Calculated properties

With HSE06, we obtain for Cl substituting for O (5-fold site) in Sr2ZnTeO6 [C2/m] (1 in 24) a calculated widest gap near the Fermi level of 2.432 eV and a calculated gap between filled and empty levels of 0.000 eV. In experiments on undoped Sr2ZnTeO6 (C2/m), the band gap is 4.14 eV (powder, 298 K, diffuse reflectance). Calculations on orthorhombic SnCu₂Hf₂SiAsP [#24] with r2SCAN yield a calculated band gap of 0.00 eV. Calculations on cubic GaPtBa [#198] with optB88-vdW yield a density of states within about 0.4 eV of the Fermi level of 0.606 states/eV per atom. With r2SCAN+SOC, we obtain for rhombohedral MoTi₃C₄ [#166] a density of states within about 0.4 eV of the Fermi level of 0.278 states/eV per atom. Calculations on Li3PSe4 [Pmn21] with LDA (remark: doubtful: it includes the strain energy of another functional's geometry) yield a formation energy of -0.76 eV per atom. Calculations on neutral V_{Sc} (3-fold site) in hexagonal Sc₃C₂Sb [#194] (36-atom host supercell) with r2SCAN yield a mean outward shift of the defect site's first shell of neighbours of 0.181 Å and a largest shift of a host atom of 0.197 Å. With LDA, we obtain for a (110) slab of tetragonal PtMo₂Ti₃ [#123] (t_film = 4.4 Å) (remark: doubtful: it includes the strain energy of another functional's geometry) a surface energy of 2.61 J/m². With PET-MAD-S 1.6 (machine-learned potential), we obtain for neutral V_{Si} (site 3 of 5) in trigonal Si₅C₃ [#156] (Si-rich limit, 32-atom supercell) a formation energy of -1.28 eV. Calculations on monoclinic Pt₇Rh₃ [#12] with HSE06 (remark: doubtful: it includes the strain energy of another functional's geometry) yield a formation energy of 0.00 eV per atom. Calculations on Pd2B [Pnnm] with r2SCAN+SOC (remark: doubtful: it includes the strain energy of another functional's geometry) yield a formation energy of -0.28 eV per atom. Calculations on a (110) slab of tetragonal Ga₂AsBi [#122] (t_film = 6.4 Å) with PBEsol yield a surface energy of 0.55 J/m². Calculations on a (100) slab of orthorhombic SnCs₂BrI₃ [#71] (t_film = 11.5 Å) with rMS-RPBEl yield an electron affinity of 3.08 eV. With r2SCAN, we obtain for neutral V_{S} (site 6 of 7) in monoclinic Sn₃ZrS₇Se [#6] (36-atom host supercell, chemical potentials taken from the elemental phases) (remark: doubtful: it includes the strain energy of another functional's geometry) a formation energy of 1.78 eV. Calculations on a 2D sheet of rhombohedral Sb₂S₂Te [#160] (1 ML) with rVV10 (remark: doubtful) yield an electron affinity of 4.33 eV. With r2SCAN+rVV10, we obtain for Hg_{Ga} in chromium gallium carbide MAX phase (1/8 substitution) a density of states within about 0.4 eV of the Fermi level of 0.677 states/eV per atom, a spin polarisation near the Fermi level of 47.05 %, a net spin moment of the cell of 28.44 μB and a largest spin moment on one atom of 2.103 μB. With PBEsol, we obtain for H_{O} (site 2 of 3) in monoclinic Fe₂K₆O₅ [#8] (1/10 substitution) a net spin moment of the cell of 1 μB and a largest spin moment on one atom of 2.990 μB.